[GGA-PBE] ordered CdS0.5Se0.5 (space group R3m): volume = 28 Å³ per atom
[GGA-PBEsol] ordered Sn1.5Ge0.5C (space group P3m1): volume = 20 Å³ per atom
[PET-OMat-S (machine-learned potential)] Au2Cu2InAl (space group P-6m2): volume = 16 Å³ per atom
[PET-OMat-S+D3(BJ) (machine-learned potential)] Ga2InO6Sc (space group P3m1), +1% (0001) biaxial strain: volume = 12 Å³ per atom
[SevenNet-0 (machine-learned potential)] AuInMn3O8 (space group Cm): volume = 12 Å³ per atom
[r2SCAN meta-GGA] ordered Ge1.5Si1.5N4 (space group Cc), pressure: 20 GPa: volume = 10 Å³ per atom
[r2SCAN meta-GGA] N8Nb5Ta2V (space group P3m1), pressure: 9 GPa: volume = 12 Å³ per atom
[GGA-PBEsol] calcium stannate (space group R3m), pressure: 16 GPa: volume = 12 Å³ per atom [experiment: CaSnO3 (Pm-3m) at ambient pressure: volume 10.97 Å³/atom (diffraction)]
[GGA-PBEsol] CIn2OTi4 (space group P-3m1): volume = 14 Å³ per atom
[PET-OMat-S (machine-learned potential)] Br3Cl3K2Mo (space group R3m), uniaxially strained by -1.5% along [0001]: volume = 31 Å³ per atom
[WC] Mo2N3Zr (space group Immm): volume = 11 Å³ per atom
[GGA-PBEsol] Ge5Si (space group Imm2): volume = 22 Å³ per atom
[PET-MAD-S 1.6 (machine-learned potential)] AlN6Sc3Y2 (space group P3m1): volume = 14 Å³ per atom
[MACE-MPA-0 (machine-learned potential)] GeIn2S2Te2 (space group I-4m2): volume = 27 Å³ per atom
[GGA-PBE] cubic SrTiO3 (space group Pm-3m), -3% biaxial strain in the (111) plane: volume = 12 Å³ per atom [experiment: unstrained SrTiO3 (Pm-3m): volume 11.85 Å³/atom (diffraction)]
[PET-OMAD-S (machine-learned potential)] PbSe5Sn4 (space group I4/mmm), uniaxially strained by +2.25% along [100]: volume = 27 Å³ per atom
[MACE-MPA-0 (machine-learned potential)] ordered Mg0.5Zn0.5O (space group P3m1): volume = 12 Å³ per atom
[SevenNet-0+D3(BJ) (machine-learned potential)] K2NiF4-type F4MgRb2 (space group I4/mmm): volume = 17 Å³ per atom
[SevenNet-0+D3(BJ) (machine-learned potential)] indium monotelluride (space group P-6m2): volume = 35 Å³ per atom [experiment: InTe (Fm-3m): volume 29.22 Å³/atom (diffraction)]
[PET-MAD-S 1.6 (machine-learned potential)] CsCl-type cesium iodide: volume = 49 Å³ per atom [experiment: volume 47.62 Å³/atom (diffraction)]
[GFN1-xTB (tight binding)] CoNi3Si8 (space group Pm-3m), +1% (001) biaxial strain: volume = 15 Å³ per atom
[Stillinger-Weber (force field)] Cd3Hg2S3Se2 (space group R3m): volume = 26 Å³ per atom
[GGA-PBEsol] NiAs-type magnesium sulfide: volume = 17 Å³ per atom [experiment: MgS (Fm-3m): volume 17.61 Å³/atom (diffraction)]
[r2SCAN meta-GGA] Cd2HgTe4Zn (space group P3m1), P3m1 configuration, 10% heteroatomic pairs: volume = 34 Å³ per atom